Q: What does r²SCAN give for potassium tin sulfide (K2SnS3) (Cmc21)?
A: The r2SCAN electronic dielectric constant is 3.94.

Task: estimate the r²SCAN result for B2HTi2 (R-3m) (without spin polarization).
Answer: calculated VBM–CBM gap 0.00 eV

Task: estimate the LDA result for B2BeC2 (Pmm2).
Answer: attenuation length at a wavelength of 30.4 nm from time-dependent DFT 42.9 nm, attenuation length at a wavelength of 58.4 nm from time-dependent DFT 7.6 nm, TD-DFT reflectivity R at λ = 30.4 nm 1.09 % and TD-DFT reflectivity R at λ = 58.4 nm 26.8 %

Task: estimate the r²SCAN result for NaTl8 (P6/mmm).
Answer: heat of formation -0.02 eV per atom

Task: estimate the r2SCAN+U result for Ca2CoMnO6 (R-3).
Answer: net spin moment 0.40 μB/atom

Experimentally, AgAlSe2 (I-42d) has a volume of 23.83 Å³/atom (diffraction).
Task: estimate the r²SCAN result for chalcopyrite AgAlSe2 (I-42d).
Answer: average volume per atom 24.6 Å³/atom

Task: estimate the Boltzmann transport with scattering in proportion to the density of states (r2SCAN's bands fitted to HSE06's, with spin-orbit coupling) result for gold niobium telluride (Au3NbTe4) (P-43m) (temperature: 300, bands: hse06, doping: 19).
Answer: thermopower at n = 10¹⁹ cm⁻³ and T = 300 K with a scattering rate proportional to the density of states -470 μV K⁻¹ and thermopower at 300 K for 10¹⁹ cm⁻³ hole doping with a scattering rate proportional to the density of states 170 μV K⁻¹

Q: What does PBEsol give for F6K2Po (P-31m)?
A: The net spin moment is 0.00 μB/atom.

Q: What does r2SCAN+D4 give for Al2Ti3S6Cl6 (P-31m)?
A: The mass density is 2.79 g/cm3 and the formation energy ΔE_cp relative to the most competing phases is 5 meV/atom.

Q: What does phonons alone in PBEsol, at 300 K give for the Hf-Mo-Tc compound Hf2MoTc (Fm-3m)?
A: The electron mean free path λ (300 K) is 4.4 nm.

Q: What does r2SCAN+rVV10 give for GaLiN4Si2 (I-4)?
A: The average volume per atom is 9.8 Å³/atom.

Q: What does r²SCAN give for CeTh2O4S2 (I4/mmm)?
A: The average volume per atom is 16.4 Å³/atom.